Calculated properties

At the PBEsol level, pyrochlore Sc₂Mn₂O₇ shows a maximum local spin moment of 2.552 μB. At the PBEsol level, C(N) in ε-Ti₂N (1 in every 8 substituted) shows a substitution energy E_sub of 2.23 eV. At the HISS level, the FeCoPtNi(100) surface (I4̄m2) (3.7 Å slab) (remark: doubtful) shows a WF of 4.42 eV. At the PBEsol level, W(Ti) in A15 Ti₃Ir (1 in every 24 substituted) shows a substitution energy E_sub of 0.16 eV. According to MS-PBEl, the (110) surface of SnTe3 (P4/mmm) (15.7 Å film) (remark: doubtful: it includes the strain energy of another functional's geometry) has a surface energy σ of 0.13 J/m2. At the HSE06 level, the (11-20) surface of FrOsF6 (R-3) (8.1 Å film) shows a computed band gap E_g of 3.71 eV. At the HSE06+D3 level, SnPt₃S₈ (P2/m) shows a computed lowest direct bandgap of 2.157 eV. According to HSE06, the (110) surface of Si (Ia-3) (4.7 Å film, hydrogen-capped) has a computed lowest direct bandgap of 2.859 eV. Measurements on bulk Si (Ia-3) find a band gap of 0.03 eV (far-infrared transmission).